Computed values

* MgPb5ZnTe7 (space group R3m, No. 160): HSEsol calculated minimum direct band gap 1.393 eV
* ordered SrLuCuSe1.5S1.5 (space group Cm, No. 8), +1.5% [010] uniaxial strain: HSE calculated minimum direct band gap 2.348 eV
* SrCaAgBi (space group F-43m, No. 216), keeping the SrCaAgSb lattice: HSE calculated minimum direct band gap 0.225 eV
* zirconium(IV) sulfide (space group P63mc, No. 186), -1.5% equibiaxial strain in (0001): rev-vdW-DF2 calculated minimum direct band gap 1.569 eV
* Pb5SnS2Te4 (space group Pm, No. 6), -2.4% equibiaxial strain in (100): r²SCAN calculated minimum direct band gap 0.636 eV
* MgLiVO4 (space group Cmcm, No. 63), at 2.5 GPa: LDA+U calculated minimum direct band gap 3.594 eV; vs expt.: MgLiVO4 (Cmcm) at ambient pressure: band gap 3.43 eV (powder, UV-Vis diffuse reflectance)
* LaScAu2O6 (space group P2/m, No. 10): HISS+SOC calculated minimum direct band gap 2.015 eV
* GaAlBSb3 (space group C2221, No. 20): DD-RSH-CAM calculated minimum direct band gap 0.983 eV
* bismuth selenobromide (space group P63mc, No. 186), +1.5% equibiaxial strain in (0001): DFT-LDA calculated minimum direct band gap 1.127 eV; vs expt.: BiSeBr (Pnma): smallest direct gap 1.54 eV (film, room-temperature photoluminescence peak)
* CsSrBiBr6 (space group P312, No. 149), +0.8% equibiaxial strain in (11-20): HISS calculated minimum direct band gap 4.834 eV
* SnGe5N8 (space group F-43m), -0.8% biaxial strain in the (001) plane: WC calculated minimum direct band gap 1.842 eV
* SrBi2HfO6 (space group R3, No. 146): HSE calculated minimum direct band gap 4.375 eV
* Mg7Se2Te5 (space group R3m, No. 160), under +5.4% shear between [11-20] and [0001]: HSE calculated minimum direct band gap 2.651 eV, strain energy per atom 3.532 meV per atom, τ_shear 0.665 GPa
* ordered In0.5Ga0.5Se0.75Te0.25 (space group Cm, No. 8), +1% equibiaxial strain in (100): HSE06+D3(BJ) calculated minimum direct band gap 0.960 eV, strain energy per atom 1.677 meV per atom, direction-averaged in-plane stress σip (positive for tension) 0.973 GPa
* CdZn5Se6 (space group P3m1, No. 156): HSE calculated minimum direct band gap 1.989 eV; vs expt.: CdZn5Se6 (alloy, F-43m): band gap 2.43 eV (295 K, free-exciton photoluminescence)
* Sb2Se2Te (space group R3m), -2.4% uniaxial strain along [1-100]: LC-ωPBE calculated minimum direct band gap 4.536 eV
* CdMg2S2Se (space group R3m, No. 160), at 2 GPa: HSE calculated minimum direct band gap 2.642 eV
* strontium scandate (space group Fd-3m, No. 227), keeping the CaSc2O4 lattice: HSE calculated minimum direct band gap 5.869 eV
* MgCaO2 (space group R-3m), -0.8% biaxial strain in the (0001) plane: r²SCAN+D3(BJ) calculated minimum direct band gap 5.437 eV
* ordered GaP0.4As0.4Sb0.2 (space group R3m, No. 160), -0.5% equibiaxial strain in (10-10): PBEsol0+SOC calculated minimum direct band gap 1.032 eV, strain energy per atom 0.585 meV per atom, direction-averaged in-plane stress σip (positive for tension) -0.850 GPa
* ordered Sr0.5Ca0.5C2N2S2 (space group C2, No. 5): vdW-DF-cx calculated minimum direct band gap 3.746 eV
* Ga2S2Te (space group Cc, No. 9): evGW0@PBEsol calculated minimum direct band gap 2.963 eV
* cadmium selenide (space group R3m, No. 160), uniaxial [1-100] strain of -3%, laterally clamped: HSE calculated minimum direct band gap 1.516 eV, strain energy per atom 6.093 meV per atom, uniaxial stress σ (positive in tension) -2.259 GPa; vs expt.: unstrained CdSe (hexagonal, P63mc): band gap 1.75 eV
* anduoite (ruthenium diarsenide), +2% [001] uniaxial strain: HSE calculated minimum direct band gap 1.521 eV
* Cs2Ba2AsSb (space group P4mm), at 2 GPa: HSE calculated minimum direct band gap 1.729 eV
* ordered InP0.25As0.25Sb0.5 (space group Pmm2, No. 25), at 1.5 GPa: r²SCANh calculated minimum direct band gap 0.628 eV
* Cs2TiF4Cl2 (space group C2/m, No. 12), +1.6% equibiaxial strain in (001): DSH calculated minimum direct band gap 8.218 eV
* ordered CaSe0.25Te0.75 (space group Cmmm, No. 65), -3% [010] uniaxial strain: r²SCAN calculated minimum direct band gap 1.881 eV
* ordered Sc0.4In0.4Al0.2N (space group R3m, No. 160): PBEsol0 calculated minimum direct band gap 4.284 eV
* ordered Sn0.5Ge0.5O2 (space group Cmmm, No. 65): WC calculated minimum direct band gap 1.002 eV
* Sc2InGaN4 (space group P3m1), +1.6% uniaxial strain along [0001]: optB88-vdW calculated minimum direct band gap 1.292 eV
* beta-gallium(II) selenide, at 0.5 GPa: evGW@r²SCAN calculated minimum direct band gap 2.460 eV; vs expt.: GaSe (P63/mmc) at ambient pressure: smallest direct gap 1.97 eV (powder, diffuse reflectance)